First-principles data

In the lab, unstrained WO3 (P21/c) shows a smallest direct gap of 3.5 eV (direct optical gap, photoelectrochemical). PBE0@PBE gives cubic WO3 ((001) in-plane biaxial strain of -1%) a calculated direct gap Eg,dir of 3.823 eV.
rev-vdW-DF2 gives a sheet of GeSb2Se4 (-2% uniaxial strain in its plane, at right angles to a shortest lattice vector) (remark: doubtful: the gap is so narrow that the bands may be crossed or inverted) a calculated direct gap Eg,dir of 0.424 eV.
HSE06@PBE predicts that SnGeO4 (Cmmm, orthorhombic) (under uniaxial strain of -1.5% in the [010] direction) has a calculated direct gap Eg,dir of 2.422 eV.
r2SCANh gives Hg2STe (P3m1, trigonal) ((0001) in-plane biaxial strain of +2%) (remark: doubtful: the k-mesh, or the interpolation on it, may be too coarse) a calculated direct gap Eg,dir of 0.257 eV.
In the lab, unstrained Ga0.2In0.8P (alloy, F-43m) shows a band gap of 1.54 eV (single crystal, 300 K, direct, absorption). HSE06@PBE predicts that In4GaP5 (Imm2, orthorhombic) (under uniaxial strain of +3% in the [001] direction) has a calculated direct gap Eg,dir of 1.337 eV.
PBE0 gives Y2CdS4 thiospinel ((001) in-plane biaxial strain of -3%) a calculated direct gap Eg,dir of 2.781 eV.
revTPSS gives Sb2STe2 (Cm, monoclinic) a calculated direct gap Eg,dir of 0.404 eV.
PBE0 gives Ba3HfTiO7 (I4mm, tetragonal) a calculated direct gap Eg,dir of 4.114 eV.
DFT (PBEsol) predicts that TlAlTi2S6 (Pmm2) has a calculated direct gap Eg,dir of 0.955 eV.
PBE+D3(BJ) gives CaCH2O3Cl (C2/m) (-1.5% biaxial strain in the (001) plane, other dimensions held) a calculated direct gap Eg,dir of 3.674 eV.
GW (G0W0 from PBE) gives GeSiO4 (I-4m2, tetragonal) (with the lattice vectors of SnSiO4) a calculated direct gap Eg,dir of 4.115 eV.
PBE0@PBE predicts that Zr3N2O3 (Cmcm, orthorhombic) has a calculated direct gap Eg,dir of 5.157 eV.
r2SCAN meta-GGA predicts that BAl2N3 (P63mc, hexagonal) has a calculated direct gap Eg,dir of 5.100 eV.
HSE06@PBE gives Cd3ZnSe4 (P3m1, trigonal) ((0001) in-plane biaxial strain of -1.5%) a calculated direct gap Eg,dir of 1.467 eV.
HSE06@PBE gives HfSnSi2O8 (I-4, tetragonal) a calculated direct gap Eg,dir of 4.861 eV.
Experiment gives unstrained BaTiO3 (Pm-3m) a band gap of 3.41 eV (thermal gap from high-temperature equilibrium conductivity (above 600 C), conductivity minimum vs PO2). GW (G0W0 from PBE) gives BaTiO3 (Pm-3m, cubic) (with the lattice vectors of SrTiO3) a calculated direct gap Eg,dir of 3.369 eV.
PBE0 gives Sc2Ge2S5 (P-3m1, trigonal) a calculated direct gap Eg,dir of 2.060 eV.
HSEsol gives W3MoTe8 (P-6m2, hexagonal) a calculated direct gap Eg,dir of 1.245 eV.
GW (G0W0 from PBEsol) predicts that CO2 (P3221, trigonal) has a calculated direct gap Eg,dir of 9.292 eV.
HSE06@PBE predicts that Zn4GeSiO8 (I-4, tetragonal) (under uniaxial strain of +4.5% in the [100] direction) has a calculated direct gap Eg,dir of 4.273 eV.
RPBE predicts that TiSi3O8 (P3m1, trigonal) has a calculated direct gap Eg,dir of 4.364 eV.
When ScCuO2 (3-layer polytype, R-3m) at ambient pressure is measured, the optical gap is 3.88 eV (powder, UV-vis absorption spectra). r2SCAN meta-GGA gives delafossite ScCuO2 (R-3m) (at 6 GPa) a calculated direct gap Eg,dir of 2.484 eV.
PBE0 gives HgZnSeTe (P3m1, trigonal) a calculated direct gap Eg,dir of 1.320 eV.
HSE06@PBE predicts that PbCd2ZnSe4 (P3m1, trigonal) (under 3 GPa pressure) has a calculated direct gap Eg,dir of 1.806 eV.